Q: What does PET-OMAD-S (machine-learned potential) give for Mg2Hg2SSe3 (space group P3m1) (-1% biaxial strain in the (10-10) plane)?
A: The lowest optical phonon at the zone centre (negative if imaginary) is 17.37 cm⁻¹.

Q: What does PET-MAD-S 1.6 (machine-learned potential) give for Li4RaSb2 (space group #166) (+1% biaxial strain in the (0001) plane)?
A: The lowest optical phonon at the zone centre (negative if imaginary) is 44.13 cm⁻¹.

Task: estimate the DFT (PBEsol) result for Li2SrSe2 (space group #164).
Answer: lowest optical phonon at the zone centre (negative if imaginary) 101.0 cm⁻¹, mean electronic relative permittivity 4.935, long-wavelength refractive index (mean over directions) 2.221 and birefringence (extraordinary less ordinary index) -0.006

Task: estimate the PET-MAD-S 1.6 (machine-learned potential) result for LaAg2Al2 (space group I4/mmm) (remark: doubtful: it relaxed to a cell whose proportions differ from the given one's by over 8%).
Answer: lowest optical phonon at the zone centre (negative if imaginary) 85.53 cm⁻¹

Task: estimate the r2SCAN meta-GGA result for Be2ZnHgS4 (space group P-42m) (+1% biaxial strain in the (001) plane, other dimensions held).
Answer: lowest optical phonon at the zone centre (negative if imaginary) 66.86 cm⁻¹, mean electronic relative permittivity 5.883, long-wavelength refractive index (mean over directions) 2.425 and birefringence (extraordinary less ordinary index) 0.055

Task: estimate the r2SCAN meta-GGA result for TiNbMoZn (space group #99) (-2% uniaxial strain along [001]).
Answer: lowest optical phonon at the zone centre (negative if imaginary) 144.3 cm⁻¹

Task: estimate the DFT (PBEsol) result for Ga5N3As2 (space group #160) (at 7.5 GPa).
Answer: lowest optical phonon at the zone centre (negative if imaginary) 27.47 cm⁻¹

Task: estimate the DFT (PBEsol) result for ordered Mg0.5Cd0.5SiAs2 (space group #82).
Answer: lowest optical phonon at the zone centre (negative if imaginary) 54.81 cm⁻¹

Task: estimate the DFT (PBEsol) result for ordered BeGeP1.5As0.5 (space group #5).
Answer: lowest optical phonon at the zone centre (negative if imaginary) 119.4 cm⁻¹

Q: What does r2SCAN meta-GGA give for LiSn2I5 (space group #5) (-1% uniaxial strain along [100])?
A: The lowest optical phonon at the zone centre (negative if imaginary) is 27.42 cm⁻¹, the mean electronic relative permittivity is 6.879 and the long-wavelength refractive index (mean over directions) is 2.623.

Q: What does HSE06 hybrid DFT give for w-BN (space group #186) (+3.38% shear strain between [1-100] and [11-20])?
A: The lowest optical phonon at the zone centre (negative if imaginary) is 486.0 cm⁻¹.

Task: estimate the DFT (PBEsol) result for HfZr3P2 (space group I4mm).
Answer: lowest optical phonon at the zone centre (negative if imaginary) 99.76 cm⁻¹, resistivity from phonons at 300 K (in the basal plane) 27.38 μΩ cm, resistivity from phonons at 300 K (along c) 51.37 μΩ cm, electron-phonon coupling constant λ 0.541 and electrons' mean free path at 300 K 4.804 nm

Q: What does PET-MAD-S 1.6 (machine-learned potential) give for In5GaAs6 (space group #157)?
A: The lowest optical phonon at the zone centre (negative if imaginary) is 48.86 cm⁻¹, the mean lattice thermal conductivity at 300 K is 15.09 W/(m K), the lattice thermal conductivity across the c axis at 300 K is 15.16 W/(m K), the lattice thermal conductivity along the c axis at 300 K is 14.94 W/(m K) and the mean lattice thermal conductivity at 300 K with a single isotope of each element is 15.11 W/(m K).

As measured, SrWO4 (I41/a) has a thermal conductivity of 3 W/(m K) (single crystal, 298 K), a thermal conductivity of 3.133 W/(m K) (in the basal plane, 303.15 K, laser flash diffusivity with DSC specific heat) and a thermal conductivity of 2.948 W/(m K) (scheelite, along c).
Task: estimate the DFT (PBEsol) result for scheelite-type SrWO4.
Answer: lowest optical phonon at the zone centre (negative if imaginary) 68.78 cm⁻¹, mean lattice thermal conductivity at 300 K 2.498 W/(m K), lattice thermal conductivity across the c axis at 300 K 2.574 W/(m K), lattice thermal conductivity along the c axis at 300 K 2.345 W/(m K) and mean lattice thermal conductivity at 300 K with a single isotope of each element 2.507 W/(m K)

Task: estimate the PET-MAD-S 1.6 (machine-learned potential) result for Mg4AuCu (space group #97).
Answer: lowest optical phonon at the zone centre (negative if imaginary) 105.8 cm⁻¹

As measured, unstrained Ba2GeO4 (orthorhombic, Pnma) has a refractive index of 1.87 (at 589 nm, greatest principal value).
Q: What does r2SCAN meta-GGA give for Ba2GeO4 (space group I4/mmm) (on the lattice of Ba2SnO4)?
A: The lowest optical phonon at the zone centre (negative if imaginary) is -215.7 cm⁻¹, the mean electronic relative permittivity is 4.095, the long-wavelength refractive index (mean over directions) is 2.024 and the birefringence (extraordinary less ordinary index) is -0.082.

Q: What does DFT (PBEsol) give for YLaO3 (space group #155)?
A: The lowest optical phonon at the zone centre (negative if imaginary) is 119.8 cm⁻¹, the mean lattice thermal conductivity at 300 K is 5.268 W/(m K), the lattice thermal conductivity across the c axis at 300 K is 5.798 W/(m K), the lattice thermal conductivity along the c axis at 300 K is 4.206 W/(m K) and the mean lattice thermal conductivity at 300 K with a single isotope of each element is 5.268 W/(m K).

Q: What does rev-vdW-DF2 give for BaAu2GaGe (space group #119)?
A: The lowest optical phonon at the zone centre (negative if imaginary) is 58.31 cm⁻¹.

Task: estimate the r2SCAN meta-GGA result for InTiAl2Sb4 (space group I-4) (remark: doubtful: the run may have ended in a false, metastable or unconverged electronic or spin state).
Answer: lowest optical phonon at the zone centre (negative if imaginary) -131.5 cm⁻¹

Task: estimate the DFT (PBEsol) result for Ag3SnF7 (space group Cm).
Answer: lowest optical phonon at the zone centre (negative if imaginary) 25.41 cm⁻¹

Task: estimate the PET-MAD-S 1.6 (machine-learned potential) result for Ga6P3As2Sb (space group #156).
Answer: lowest optical phonon at the zone centre (negative if imaginary) 39.25 cm⁻¹, mean lattice thermal conductivity at 300 K 21.80 W/(m K), lattice thermal conductivity across the c axis at 300 K 25.56 W/(m K), lattice thermal conductivity along the c axis at 300 K 14.27 W/(m K) and mean lattice thermal conductivity at 300 K with a single isotope of each element 22.36 W/(m K)

Q: What does r2SCAN meta-GGA give for W2TiSi2C5 (space group #160) (+1% uniaxial strain along [0001])?
A: The lowest optical phonon at the zone centre (negative if imaginary) is 50.98 cm⁻¹.

Task: estimate the PET-OMat-S+D3(BJ) (machine-learned potential) result for ordered Na1.5Rb0.5AgBi (space group #6).
Answer: lowest optical phonon at the zone centre (negative if imaginary) 43.09 cm⁻¹

Task: estimate the DFT (PBEsol) result for LiC2S2 (space group #12).
Answer: lowest optical phonon at the zone centre (negative if imaginary) 45.44 cm⁻¹